formula, space group, system, method, remark, computed band gap [eV], experiment
ordered Cd0.25Hg0.75Cl2, "P-42m, tetragonal", -, r2SCAN+D3(BJ), -, 2.22, -
Ta4FeTe4Se4, F-43m, -, DFT-PBE, not the ground state, 0.00, -
L10 AuCu, P4/mmm, -0.5% biaxial strain in the (001) plane, DFT-r2SCAN, -, 0.00, -
RbSbP2, "Fd-3m, cubic", -, DFT (LDA), -, 0.00, -
GaInS3, "Cm, monoclinic", in the InGaSe3 lattice, HSE06@PBE, -, 0.90, unstrained GaInS3 (P61): band gap 2.73 eV (imaging spectroscopic ellipsometry)
PtSn2S4Se2, "P3m1, trigonal", -, optB88-vdW, doubtful: the gap is so narrow that the bands may be crossed or inverted, 0.14, -
In3Au2Pd, "Cmmm, orthorhombic", -1% equibiaxial strain in (100), DFT-PBEsol, -, 0.00, -
Cu2CsBr3, "Cmcm, orthorhombic", "ε_biax = -3.6% in the (001) plane, all other strains zero", PBE0+D4, -, 4.13, "unstrained Cu2CsBr3 (Cmcm): optical gap 3.89 eV (powder, photoluminescence excitation peak at room temperature)"